Computed values

Co5NiTi (space group P4/mmm)
functional: BEEF-vdW
volume: 13 Å³/atom

CdMg2CaO4 (space group Cmmm), -1.5% biaxial strain in the (001) plane
functional: PET-OMat-S (machine-learned potential)
volume: 12 Å³/atom

AuTa3 (space group Cmmm)
functional: HSEsol
volume: 17 Å³/atom
observed: AuTa3 (Pm-3n): volume = 17.78 Å³/atom (diffraction)

zirconia (ZrO2) (space group Pca2_1), +0.5% biaxial strain in the (010) plane
functional: GGA-PBEsol
static dielectric constant: 27
observed: unstrained ZrO2 (phase not stated): static permittivity = 25

AlHf2N MAX phase (space group P6_3/mmc)
functional: GGA-PBEsol
formation energy: -1.2 eV/atom

Ca2La2AlGa3Si4 (space group Cm)
functional: r2SCAN meta-GGA
formation energy: -0.6 eV/atom

YInSTe (space group R3m)
functional: r2SCAN meta-GGA
remark: without LO-TO splitting
highest zone-center phonon: 228 cm-1

ordered ZrMoAl0.75Ga0.25 (space group Amm2), -1.2% biaxial strain in the (001) plane
functional: PET-OMat-S (machine-learned potential)
lowest optical phonon at the zone centre (negative if imaginary): 60.38 cm⁻¹

Ir7NiTa4 (space group C2/m), +2% biaxial strain in the (001) plane
functional: optB86b-vdW
density of states within about 0.4 eV of the Fermi level: 0.609 states/eV per atom

AuSr2 (space group Pnnm), -1.2% biaxial strain in the (010) plane
functional: PET-MAD-S 1.6 (machine-learned potential)
energy relative to the unstrained cell: 1.148 meV/atom
mean in-plane stress, positive in tension: -0.365 GPa

Zn4CdMgSe2Te4 (space group C222), +1.2% shear strain between [100] and [010]
functional: r2SCAN meta-GGA
energy relative to the unstrained cell: 0.332 meV/atom
shear stress: 0.313 GPa

CsKIn2Pb2 (space group P4mm), +2.25% shear strain between [100] and [001]
functional: DFT-LDA
remark: doubtful
density of states within about 0.2 eV of the Fermi level: 0.172 states/eV per atom

YRbS2 (space group P6_3/mmc), +2.25% biaxial strain in the (10-10) plane
functional: HSE06 hybrid DFT
remark: without LO-TO splitting
highest zone-center phonon: 309 cm-1

PdLiCsF6 (space group P312)
functional: SevenNet-0 (machine-learned potential)
bulk modulus: 24 GPa

Cd3AlGa2Sb3Te3 (space group Cm)
functional: PET-MAD-S 1.6 (machine-learned potential)
volume: 32 Å³/atom

Al4TaTi3 (space group C2/m)
functional: BEEF-vdW
density of states within about 0.2 eV of the Fermi level: 0.742 states/eV per atom

ordered ZnSe0.6S0.2Te0.2 (space group Cm), +2% biaxial strain in the (001) plane
functional: CHGNet 0.3.0 (machine-learned potential)
energy relative to the unstrained cell: 2.620 meV/atom
mean in-plane stress, positive in tension: 0.874 GPa

1T-hafnium disulfide (space group P-3m1), -3% uniaxial strain along [11-20]
functional: GW (G0W0 from LDA)
theoretical smallest direct gap: 2.741 eV

ordered Cs0.5Rb0.5VN2 (space group F-43m), +2% uniaxial strain along [110]
functional: DD-RSH-CAM
theoretical smallest direct gap: 1.335 eV

ordered Cd0.5Hg0.5MnTe2 (space group P3m1)
functional: AM05
remark: not the ground state; doubtful: it includes the strain energy of another functional's geometry
formation energy: -0.1 eV/atom

ordered BeZn0.5Cd0.5S2 (space group Pc), on the lattice of Be2ZnCdSe4
functional: GGA-PBEsol
lowest optical phonon at the zone centre (negative if imaginary): 67.87 cm⁻¹

Ba2Cu2Cd2S5 (space group C2/m), +1% uniaxial strain along [001]
functional: r2SCAN meta-GGA
longest distance from Cu to its first shell of neighbours: 2.303 Å
mean transverse strain: -0.224 %

AgK4RbO2Te (space group P4/mmm)
functional: AK13
mean electronic relative permittivity: 2.788
long-wavelength refractive index (mean over directions): 1.670

WTaSi2C4 (space group P3m1)
functional: MACE-MPA-0 (machine-learned potential)
volume: 12 Å³/atom

ordered Ba0.5Ca0.5GeO3 (space group Fm-3m)
functional: GGA-PBEsol
remark: without LO-TO splitting
highest zone-center phonon: 762 cm-1

IrTa (space group I4_1/amd)
functional: r2SCAN meta-GGA
formation energy: -0.6 eV/atom

InAgRb2Cl6 (space group Fm-3m), on the lattice of Rb2AgGaCl6
functional: GGA-PBEsol
remark: without LO-TO splitting
highest zone-center phonon: 330 cm-1

ordered AlP0.5Sb0.5 (space group Pmc2_1), -0.5% biaxial strain in the (001) plane
functional: GGA-PBEsol
remark: without LO-TO splitting
highest zone-center phonon: 424 cm-1

PbNa2Sb2 (space group Ibam)
functional: GGA-PBEsol
formation energy: -0.1 eV/atom

YCaB4 (space group P6/mmm)
functional: HSE06 hybrid DFT
theoretical band gap: 0.0 eV

ordered Ga0.5Al0.5N (space group R-3m), +0.8% uniaxial strain along [11-20]
functional: r2SCAN meta-GGA
theoretical band gap: 2.9 eV

PbBrI (space group R-3m), -1% biaxial strain in the (0001) plane
functional: r2SCAN+D3(BJ)
remark: without LO-TO splitting
highest zone-center phonon: 137 cm-1